According to r2SCAN, La6Ag3Zn (P21/m) has a Zn 3d PDOS per atom integrated over occupied states of 9.9 and a mean energy of the filled zinc 3d states measured from the Fermi level of -7.08 eV.

In the lab, CsPbF3 (Pm-3m) shows a refractive index of 1.599 (powder, at 589 nm, grain immersion). At the r2SCAN shifted to the HSE06 gap with spin–orbit coupling level, rhombohedral cesium lead fluoride shows a refractive index n (λ → ∞) of 1.71, an electronic dielectric constant of 2.92, a refractive index n (λ = 589 nm) of 1.75, a long-wavelength refractive-index anisotropy of 0.000, a Δn(589 nm) of 0.002 and an Abbe number of 25.